[PW91] GeCSi2O8 (space group C2, no. 5) (remark: doubtful: it includes the strain energy of another functional's geometry): ΔEf = -2.04 eV atom⁻¹
[GFN1-xTB (tight binding)] ZrTi3O8 (space group Cm), at 5 GPa: cell volume per atom = 11.0 Å^3/atom
[PBEsol] platinum diselenide (PtSe2), 2D sheet, +1% uniaxial strain in its plane, at right angles to a shortest lattice vector, other dimensions held: electron affinity χ = 4.40 eV
[PBE] PbSnBa2O6 (space group P4/mmm, no. 123): ΔEf = -1.91 eV atom⁻¹
[PBE+D3(BJ)] VLiNBr (space group P-6m2, no. 187), at 4 GPa: magnetization M = 0.10 Bohr magnetons per atom
[r2SCAN] A15 AuNb3, -1% uniaxial strain along [111] (remark: doubtful: the average over energy may be far from the value at the Fermi level itself, and can even change the other way): electronic density of states near the Fermi level (within about 0.2 eV) = 1.396 states/eV per atom
[MACE-MPA-0 (machine-learned potential)] ZnB2ZrO6 (space group R-3, no. 148): cell volume per atom = 10.3 Å^3/atom
[PBE] Al9NbTa2 (space group Fmmm, no. 69): cell volume per atom = 16.0 Å^3/atom
[SCAN] ReMo3S4Te4 (space group Pm, no. 6), at 0.5 GPa: calculated energy band gap = 0.00 eV
[PET-OMat-S (machine-learned potential)] Ag2Co3Tm (space group P6/mmm, no. 191) (remark: without LO-TO splitting): highest phonon wavenumber at q = 0 (without LO–TO splitting) = 261 1/cm
[EAM (force field)] Al2Ag3Ni3 (space group R3m, no. 160), at 20 GPa: cell volume per atom = 12.8 Å^3/atom
[PBE] ZnNiLa2Sb4 (space group P-4m2, no. 115), -1.6% biaxial strain in the (110) plane: calculated energy band gap = 0.00 eV
[PET-OMat-S (machine-learned potential)] NiPd2RuSi2 (space group P3m1, no. 156): ΔEf = -0.41 eV atom⁻¹
[PBEsol] MoW2Si6 (space group C222, no. 21), +0.75% biaxial strain in the (001) plane: cell volume per atom = 13.4 Å^3/atom
[rigid-ion Morse (force field)] ZnSiO3 (space group C2/m), +3% uniaxial strain along [010] (remark: doubtful: it relaxed to a cell whose proportions differ from the given one's by over 8%): energy relative to the unstrained structure = 5.101 meV atom⁻¹, σ (uniaxial, tension positive) = 5.045 GPa
[PBE+D3(BJ)] BiSb3Te6 (space group Cm), -2.4% biaxial strain in the (100) plane: lattice parameter along the a axis = 20.63 Å, b-axis lattice constant = 4.197 Å, c = 7.278 Å, density = 7.109 g/cc, mean NN distance = 3.014 Å, minimum first-shell coordination distance d_min of Bi = 3.050 Å
[r2SCAN] KScPb2Se6 (space group Amm2): electronic density of states near the Fermi level (within about 0.2 eV) = 0.170 states/eV per atom
[PBE] half-Heusler NiTiSi: single-crystal elastic constant C44 = 103.3 GPa, νH = 0.254, speed of sound (longitudinal, polycrystalline) = 7.423 km/s, transverse sound velocity vt of the polycrystalline aggregate = 4.264 km/s, elastic-constant Debye temperature TD = 578.7 K
[vdW-DF-cx] Pb8HgAu (space group C222, no. 21), -3% biaxial strain in the (010) plane (remark: doubtful: it includes the strain energy of another functional's geometry): energy relative to the unstrained structure = -4.555 meV atom⁻¹
[r²SCAN+rVV10] YMg2PO6 (space group Cc, no. 9) (remark: doubtful: it includes the strain energy of another functional's geometry): ΔEf = -2.87 eV atom⁻¹
[r2SCAN] Zr3Al3C5 (space group P63/mmc), at 4.5 GPa: electronic density of states near the Fermi level (within about 0.4 eV) = 0.084 states/eV per atom
[PW91] Ga2RuLi (space group Fm-3m, no. 225): electronic density of states near the Fermi level (within about 0.2 eV) = 0.428 states/eV per atom, mean Fermi speed = 7.021 10⁵ m/s
[rVV10] 2H-tungsten disulfide (space group P6_3/mmc, no. 194), -1.5% uniaxial strain along [11-20]: calculated Eg^dir = 1.767 eV [measured: unstrained WS2 (P63/mmc): smallest direct gap = 1.97 eV (spectroscopic ellipsometry)]
[PBE] ZnAg2O2 (space group P2_1/c, no. 14), -2% biaxial strain in the (100) plane: cell volume per atom = 14.9 Å^3/atom